Simulation summary

TM run on NiB (space group Cmcm), -3% uniaxial strain along [010] finished: volume = 7.8 Å³/atom; vs experiment: unstrained NiB (Cmcm): volume = 8.02 Å³/atom (diffraction)
DFT (PBEsol) run on NbAl5 (space group Cm) finished: volume = 16.2 Å³/atom